First-principles data

- Ba4ZnCuO6 (C2/m): AM05 maximum local spin moment 0.431 μ_B
- ZrMn2O6 (P-31m): GGA-PBEsol (remark: not the ground state) maximum local spin moment 2.490 μ_B
- MnZnSn2O6 (R3): HISS maximum local spin moment 4.421 μ_B
- CoC2N2S2 (C2/m), pressure: 1.5 GPa: DFT-LDA maximum local spin moment 0.582 μ_B; vs experiment: CoC2N2S2 (C2/m) at ambient pressure: ordered moment 3.02 μB (for Co, 1.5 K, neutron powder diffraction)